* GaBr (Cmcm): rVV10 highest Gamma-point phonon wavenumber of the calculated cell 292.6 cm⁻¹
* TiPtAu intermetallic (P4/nmm): HSE12s DOS within ~0.2 eV of EF 0.283 states/eV per atom
* cesium silver yttrium chloride Cs₂AgYCl₆ (Fm-3m): HSE06+BSE binding energy E_bind of the lowest momentum-direct exciton 1.950 eV, photon energy of the first optically allowed exciton resonance 4.622 eV, index of refraction at 589 nm (excitons included) 1.842
* Sc₃HfCu₂ intermetallic (P4/mmm): optB88-vdW calculated VBM–CBM gap 0.0 eV
* LiNbO2 (P63/mmc), -3% uniaxial strain along [11-20]: PET-OMat-S+D3(BJ) (machine-learned potential) strain energy 10.93 meV per atom, tension-positive uniaxial stress -12.24 GPa
* Ag₂Au intermetallic (Immm): DFT-LDA DOS within ~0.2 eV of EF 0.273 states/eV per atom, mean carrier speed at the Fermi energy 11.39 10⁵ m/s
* ZnGeN₂ (R-3m): DFT-LDA volume per atom 9 A^3/atom [observed: ZnGeN2 (Pna21): volume = 11.40 Å³/atom (diffraction)]
* In₃GaSe₃S (Cm), uniaxially strained by +1% along [001]: SevenNet-0+D3(BJ) (machine-learned potential) volume per atom 28 A^3/atom
* magnesium cadmium zinc oxide MgCdZnO₃ (P2₁/m): DFT (PBEsol) lowest q = 0 optical phonon frequency ν_opt (minus sign if imaginary) 92.53 cm⁻¹
* H2Hg2O3 (P-3m1): BEEF-vdW (remark: without LO-TO splitting) top zone-centre optical mode 3726 cm⁻¹
* ZrPd₂ intermetallic (Fmmm): DFT (PBEsol) calculated VBM–CBM gap 0.0 eV
* In (I4/mmm), +1.6% uniaxial strain along [110], other dimensions held: vdW-DF2 DOS within ~0.2 eV of EF 0.677 states/eV per atom, mean carrier speed at the Fermi energy 10.38 10⁵ m/s, Drude ħω_p (rms average over x, y and z) 7.819 eV, ⟨ρλ⟩ (orientational average) 9.270 10⁻¹⁶ Ω m² [observed: unstrained In (I4/mmm): plasma energy = 10.9 eV (unrestricted Drude plus two-Lorentz fit)]
* Cu₂GeSSe₂ (Cmc2₁): vdW-DF-C09 volume per atom 21 A^3/atom
* TlInZnSiTe4 (I222), +0.5% uniaxial strain along [100]: DFT-LDA volume per atom 27 A^3/atom
* BeMgZn2S4 (P-42m): HSE06 hybrid DFT calculated VBM–CBM gap 4.1 eV
* Ni2AuSn2 (P3m1): DFT (PBEsol) (remark: without LO-TO splitting) top zone-centre optical mode 241 cm⁻¹